Computed values

Formula  Space group  System  Functional  Remark  Result  experiment
NiAs-type MgS  -  -  MS1  -  atomic volume 17.7 Å^3/atom  MgS (Fm-3m): volume = 17.61 Å³/atom (diffraction)
orthorhombic BaMgF4 (barium magnesium fluoride)  Cmcm  -  DFT-PBEsol  -  shear modulus (VRH average) 32.08 GPa; Hill Young's modulus EH 80.47 GPa; Voigt-Reuss-Hill Poisson ratio ν_VRH 0.254; longitudinal acoustic velocity (polycrystalline average) 4.588 km s⁻¹; transverse sound velocity vt of the polycrystalline aggregate 2.633 km s⁻¹  BaMgF4 (orthorhombic, Cmc21): shear modulus = 33.18 GPa (293 K, Hill average of measured single-crystal constants, ultrasonic pulse), Poisson's ratio = 0.269 (293 K, Hill average of single-crystal constants, ultrasonic pulse), longitudinal speed of sound = 4.807 km/s (293 K, Hill average of measured single-crystal constants, ultrasonic pulse), transverse speed of sound = 2.704 km/s (293 K, Hill average of measured single-crystal constants, ultrasonic pulse)
trigonal Ga2Al4AsBi5  P3m1  (11-20) in-plane biaxial strain of +2%  r²SCAN0  doubtful  calculated minimum direct band gap 0.600 eV  -
orthorhombic NiCo3Si8 (nickel cobalt silicide)  Cmmm  (001) in-plane biaxial strain of -0.8%  DFT-PBEsol  -  DOS near EF (about ±0.4 eV) 0.280 states/eV per atom; energy difference ΔE with respect to the unstrained lattice 1.751 meV/atom; mean in-plane stress σ∥ (positive = tensile) -2.624 GPa  -
monoclinic TaWCo3 intermetallic  Cc  -  DFT-PBEsol  -  atomic volume 12.6 Å^3/atom  -
tetragonal YScSn6 intermetallic  P4/mmm  -  PET-MAD-S 1.6 (machine-learned potential)  without LO-TO splitting  highest optical phonon frequency at Γ 153 cm^-1  -
HZn2PS5  P-1  -  PBEsol+D3  doubtful: it includes the strain energy of another functional's geometry  ΔHf -0.46 eV atom⁻¹  -
orthorhombic ordered Sn0.1Ge0.3Si0.6  Imm2  [001]–[010] shear strain: +2.25%  DFT-PBEsol  -  calculated electronic band gap 0.00 eV  -
monoclinic Sn3C4 (tin carbide)  C2/m  -  TPSS  -  DOS near EF (about ±0.4 eV) 0.091 states/eV per atom  -
Ti3WCN2  Imm2  -  BEEF-vdW  doubtful: it includes the strain energy of another functional's geometry  ΔHf -1.02 eV atom⁻¹  -
cubic ZrAu3S4 (zirconium gold sulfide)  P-43m  -  OFR2  -  DOS near EF (about ±0.2 eV) 0.895 states/eV per atom  -
orthorhombic Cu2ZnGeSTe3  Aem2  -  DFT-r2SCAN  -  atomic volume 24.9 Å^3/atom  -
trigonal SnB2O3F2  P31m  -  DFT-PBEsol  -  lowest zone-center optical phonon frequency (negative if imaginary) 117.3 cm^-1; mean electronic dielectric constant ε∞ 3.498; n_avg (long-wavelength limit, mean over directions) 1.870; birefringence Δn (ne − no) -0.018  -
tetragonal UAu2Si2 (uranium gold silicide)  I4/mmm  -  DFT-r2SCAN  doubtful: it includes the strain energy of another functional's geometry  ΔHf -0.38 eV atom⁻¹  -
monoclinic Ni2AgAuSe8 (nickel silver gold selenide)  C2/m  -  PET-OMat-S (machine-learned potential)  -  ΔHf -0.14 eV atom⁻¹  -
RuAl3  P63/mmc  -  DFT-HSE06  -  ΔHf -0.67 eV atom⁻¹  -
monoclinic WNb6 intermetallic  C2/m  -  PET-OMAD-S (machine-learned potential)  -  ΔHf 0.00 eV atom⁻¹  -
MnRh2SeO8  P2/m  on the lattice of MnRh2TeO8  DFT-r2SCAN  -  DOS near EF (about ±0.4 eV) 0.422 states/eV per atom; spin polarisation in the vicinity of the Fermi level 5.03 %; largest on-site spin moment 2.729 μ_B  -
monoclinic ordered CdSe0.75Te0.25  Cm  (100) in-plane biaxial strain of +1.2%  MACE-MPA-0 (machine-learned potential)  -  atomic volume 32.3 Å^3/atom  -
cubic InV4NiSe8 (indium vanadium nickel selenide)  F-43m  -  DFT-r2SCAN  doubtful  ΔHf -0.85 eV atom⁻¹  -
rhombohedral BaCa3Au6Cu2 intermetallic  R3m  -  MACE-MPA-0 (machine-learned potential)  -  elastic constant C44 12.91 GPa; Voigt-Reuss-Hill Poisson ratio ν_VRH 0.389; longitudinal acoustic velocity (polycrystalline average) 2.736 km s⁻¹; transverse sound velocity vt of the polycrystalline aggregate 1.165 km s⁻¹; Debye temperature from elastic constants 140.6 K  -
cubic Cs2LiOsC6N6  Fm-3m  -  MACE-MPA-0 (machine-learned potential)  -  lowest zone-center optical phonon frequency (negative if imaginary) -31.91 cm^-1  -
hexagonal Fe4PtNi intermetallic  P6/mmm  (0001) in-plane biaxial strain of -1%  DFT-PBEsol  -  lattice parameter a 3.970 angstrom; c lattice constant 4.944 angstrom; density ρ 11.74 g/cm^3; average distance from each atom to its closest neighbor 2.352 angstrom; shortest bond length from Pt to its first coordination sphere 2.472 angstrom; longest Pt–neighbour distance in the first coordination sphere 2.625 angstrom  -
Ti3TaSn2  P-3m1  -  DFT-r2SCAN  -  ΔHf -0.33 eV atom⁻¹  -